Compound, Symmetry, System, observed, Theory, Remark, Result
monoclinic Li3Co2VO6, "C2/m, no. 12", -, -, SevenNet-l3i5 (machine-learned potential), -, cell volume per atom 8.8 Å³/atom
ReSeTe, -, sheet, -, LDA, doubtful, work function Φ 3.68 eV
monoclinic Ni8GeSi7, "Pm, no. 6", "+4.5% uniaxial strain along [100], other dimensions held", -, r²SCAN, -, DOS within ~0.4 eV of EF 0.275 states/eV per atom; σ_uniaxial (tensile > 0) 11.46 GPa
trigonal divanadium carbide (V2C), "P-3m1, no. 164", -, -, PBEsol, -, elastic modulus C13 111.2 GPa; elastic modulus C33 469.4 GPa; elastic modulus C44 50.15 GPa; unscreened plasma energy in the basal plane 2.405 eV; ρ0λ averaged over transport directions 24.08 10⁻¹⁶ Ω m²; in-plane ρ0 × λ (⊥ c) 24.98 10⁻¹⁶ Ω m²
monoclinic Co2Pd11Al5, "C2/m, no. 12", -, -, PBE, -, enthalpy of formation -0.58 eV/atom
hcp Mg, P63/mmc, -, volume = 23.79 Å³/atom (diffraction), r²SCAN, -, cell volume per atom 22.4 Å³/atom
Fe3Co3Si2, R3m, -4.5% biaxial strain in the (0001) plane, -, PBE+D2, -, maximum spin magnetic moment on a single atom 2.663 μ_B
trigonal GaAlN2, "P3m1, no. 156", +2% uniaxial strain along [0001], -, GW (G0W0 from PBE), -, theoretical minimum vertical band gap 3.927 eV
LaCuOS, P4/nmm, -1.5% uniaxial strain along [110], unstrained LaCuOS (P4/nmm): volume = 17.00 Å³/atom (diffraction), WC, -, cell volume per atom 16.3 Å³/atom
orthorhombic cesium strontium bromide (CsSrBr3), "Pnma, no. 62", +3% biaxial strain in the (001) plane, -, SevenNet-0 (machine-learned potential), -, strain energy 4.928 meV atom⁻¹; average in-plane stress (tensile positive) 0.627 GPa
4H-germanium, -, +1.12% shear strain between [1-100] and [0001], -, GFN1-xTB (tight binding), -, lowest zone-center optical phonon frequency (negative if imaginary) 41.22 cm^-1
VHf3S4Se4, P-3m1, -, -, PBE, doubtful: it includes the strain energy of another functional's geometry, enthalpy of formation -1.32 eV/atom
tetragonal chromium tantalate (CrTaO4), "I4_1md, no. 109", no spin, -, PBEsol, -, cell volume per atom 10.3 Å³/atom
trigonal CSi3, "P3m1, no. 156", "+1% biaxial strain in the (0001) plane, other dimensions held", -, r²SCAN, -, mean nearest-neighbour distance 2.033 Å; minimum first-shell distance around Si 1.910 Å; longest center-to-vertex distance in the Si coordination polyhedron 2.356 Å
trigonal SnGe4Si, "P3m1, no. 156", "-2.25% biaxial strain in the (11-20) plane, other dimensions held", -, PBE, -, theoretical energy gap 0.00 eV
hexagonal Ba2Ag2PBi, "P-6m2, no. 187", -1.5% biaxial strain in the (11-20) plane, -, PBEsol, -, strain energy 3.199 meV atom⁻¹; average in-plane stress (tensile positive) -1.235 GPa
HgZn4Se4Te, Imm2, -, -, PBEsol+D3, -, theoretical energy gap 0.63 eV
trigonal SnSi5C3Ge3, "P3m1, no. 156", -0.5% uniaxial strain along [0001], -, PBE, -, average Poisson strain 0.090 %
GeBiSbSe4, I-4m2, at 2 GPa, -, PBEsol, -, cell volume per atom 25.4 Å³/atom
tetragonal TiCo2Ni, "P4/mmm, no. 123", -0.8% biaxial strain in the (100) plane, -, PBEsol, -, unit-cell edge length c 3.510 Å; crystallographic density Dx 8.421 g/cm3; mean nearest-neighbour distance 2.486 Å; minimum first-shell distance around Co 2.486 Å; longest center-to-vertex distance in the Co coordination polyhedron 2.511 Å; (100) out-of-plane strain 0.922 %
orthorhombic CoNiSn2, "Pmm2, no. 25", +1.2% uniaxial strain along [100], -, MACE-MPA-0 (machine-learned potential), doubtful: it relaxed to a cell whose proportions differ from the given one's by over 8%, cell volume per atom 16.9 Å³/atom
trigonal ZrVS2Se2, "P-3m1, no. 164", -, -, vdW-DF, -, net magnetic moment μ 0.18 μ_B/atom
orthorhombic GaBAsSb, "Pmm2, no. 25", -, -, LDA, doubtful, DOS within ~0.2 eV of EF 0.047 states/eV per atom
Pb2Hg2S3Se, P3m1, -, -, PET-OMat-S (machine-learned potential), -, cell volume per atom 32.4 Å³/atom